{"formula": "SrCuGaP2", "sg": "I-4m2", "xc": "PET-OMat-S (machine-learned potential)", "volume [Å³ per atom]": 19}
{"formula": "SrCuNiAs₂", "sg": "I4̄m2", "case": "+0.75% (110) biaxial strain", "xc": "GGA-PBEsol", "density of states within about 0.2 eV of the Fermi level [states/eV per atom]": 0.396, "energy relative to the unstrained cell [meV/atom]": 0.534, "mean in-plane stress, positive in tension [GPa]": 0.748}
{"formula": "VSnHfSe₆", "sg": "P3m1", "xc": "GGA-PBE", "net magnetic moment [μB per atom]": 0.1}
{"formula": "Cu (copper)", "xc": "r2SCAN+SOC", "volume [Å³ per atom]": 11, "experimental value": "volume 11.81 Å³/atom (diffraction)"}
{"formula": "cubic hafnium pyrovanadate", "sg": "Pa3̄", "xc": "HSE", "theoretical band gap [eV]": 4.1}
{"formula": "GeWSe₄", "sg": "P2/m", "xc": "rev-vdW-DF2", "density [g/cm³]": 7.049, "mean distance to the nearest neighbour [Å]": 2.546, "lattice constant a [Å]": 5.811, "lattice constant b [Å]": 3.511, "lattice constant c [Å]": 6.613, "β of the conventional cell [°]": 91.98}
{"formula": "inverse perovskite Sc₃InN", "case": "+0.5% (001) biaxial strain", "xc": "GGA-PBE", "volume [Å³ per atom]": 18, "experimental value": "unstrained Sc3InN (Pm-3m): volume 17.60 Å³/atom (diffraction)"}
{"formula": "TiNbN₂", "sg": "R3̄m", "xc": "rev-vdW-DF2", "formation energy [eV per atom]": -1.6}
{"formula": "HfZrO4", "sg": "P-4m2", "case": "-1.5% uniaxial strain along [001]", "xc": "GW (G₀W₀@PBE)", "theoretical smallest direct gap [eV]": 5.796}
{"formula": "Pd₃Bi₂AlCl₂", "sg": "I4̄m2", "xc": "rev-vdW-DF2", "density of states within about 0.2 eV of the Fermi level [states/eV per atom]": 0.317}
{"formula": "Ag₂Ta₂P₃Cl₃", "sg": "Amm2", "xc": "GGA-PBE", "lattice constant a [Å]": 8.930, "lattice constant b [Å]": 3.209, "lattice constant c [Å]": 13.82, "density [g/cm³]": 6.514, "mean distance to the nearest neighbour [Å]": 2.519}
{"formula": "rutile tin dioxide", "sg": "P4₂/mnm", "xc": "PBE0", "theoretical band gap [eV]": 3.1, "experimental value": "band gap 3.8 eV (rutile, powder, UV-vis-NIR diffuse reflectance)"}
{"formula": "Li", "sg": "Fm-3m", "case": "+3% biaxial strain in the (111) plane, other dimensions held", "xc": "GGA-PBE", "density of states within about 0.2 eV of the Fermi level [states/eV per atom]": 0.486, "mean Fermi velocity [10⁵ m/s]": 8.411, "energy relative to the unstrained cell [meV/atom]": 4.248, "mean in-plane stress, positive in tension [GPa]": 0.966}
{"formula": "manganese aluminum boride MAB phase", "case": "spin-unpolarized", "xc": "DFT-LDA", "remark": "doubtful: it includes the strain energy of another functional's geometry", "energy relative to the ferromagnetic start [meV per Mn atom]": -2.50}
{"formula": "TaSbO₅", "sg": "I4mm", "case": "under an applied pressure of 5 GPa", "xc": "GGA-PBEsol", "mean electron effective mass [electron masses]": 1.25}
{"formula": "LuTlTe₂", "sg": "I4/mcm", "xc": "GGA-PBE", "volume [Å³ per atom]": 36}